First-principles data

## ordered Mg₀.₅Cd₀.₂₅Zn₀.₂₅Te (No. 25)
PBEsol results
atomic volume: 32 Å^3/atom

## ordered Cd₀.₄Hg₀.₄Zn₀.₂Se (No. 119), +1% uniaxial deformation along [001]
PBEsol results
atomic volume: 27 Å^3/atom

## Ti₂AuNiCu₂In₂ (No. 115)
r²SCAN results
atomic volume: 15 Å^3/atom

## Ag2MgI4 (Cmmm)
vdW-DF2 results
atomic volume: 35 Å^3/atom

## Sc₄BiSe₃ (No. 139)
SevenNet-0 (machine-learned potential) results
atomic volume: 23 Å^3/atom

## triclinic CuWO₄
PBEsol results
atomic volume: 11 Å^3/atom
expt.: volume = 11.02 Å³/atom (diffraction)

## HfCuSi (No. 62)
PBEsol results
atomic volume: 15 Å^3/atom

## AuSO₄ (No. 82)
r²SCAN results
atomic volume: 13 Å^3/atom
expt.: AuSO4 (Pbca): volume = 14.71 Å³/atom (diffraction)

## MnFe₃Si₄ (No. 146)
MACE-MPA-0 (machine-learned potential) results
atomic volume: 11 Å^3/atom

## C₂Cl₄N₃P (No. 63), (001) in-plane biaxial strain of -0.5%
HSE06+D3 results
atomic volume: 20 Å^3/atom

## Pt₂In₃ (No. 164), -3% uniaxial deformation along [112̄0]
SevenNet-0 (machine-learned potential) results
atomic volume: 21 Å^3/atom

## LaF₃ (No. 194)
r²SCAN results
atomic volume: 14 Å^3/atom
expt.: volume = 13.70 Å³/atom (diffraction)

## AgAuBi₈ (No. 21)
r²SCAN results
atomic volume: 30 Å^3/atom

## hexagonal La2O3 (P-3m1)
PET-MAD-S 1.6 (machine-learned potential) results
atomic volume: 16 Å^3/atom
expt.: La2O3 (Ia-3): volume = 18.62 Å³/atom (diffraction)

## PbSiP₂ (No. 122)
r²SCAN results
atomic volume: 23 Å^3/atom

## Cu₂ZnPbS₄ (No. 121)
PBEsol results
remark: doubtful: it relaxed to a cell whose proportions differ from the given one's by over 8%
atomic volume: 20 Å^3/atom

## Ca₄Bi₂O (No. 139), (100) in-plane biaxial strain of +1.5%
PBEsol results
atomic volume: 26 Å^3/atom

## Ni8GaGe2 (Immm)
PBEsol results
atomic volume: 11 Å^3/atom

## C15 ScNi₂, at 10 gigapascals
PET-MAD-S 1.6 (machine-learned potential) results
atomic volume: 13 Å^3/atom
expt.: ScNi2 (Fd-3m) at ambient pressure: volume = 13.84 Å³/atom (diffraction)

## Ag₂UO₄ (No. 65)
PBEsol results
atomic volume: 16 Å^3/atom

## V3CP (Cmcm)
PET-OMat-S (machine-learned potential) results
atomic volume: 11 Å^3/atom

## C8H8N2S2 (C2/c), at 3 GPa
HSE06+D3 results
atomic volume: 9 Å^3/atom

## BaScAuTe₃ (No. 63), (001) in-plane biaxial strain of -1.6%
PET-OMat-S+D3(BJ) (machine-learned potential) results
atomic volume: 29 Å^3/atom

## Zr₁₂AlSi₅C₆ (No. 189)
PBEsol results
atomic volume: 16 Å^3/atom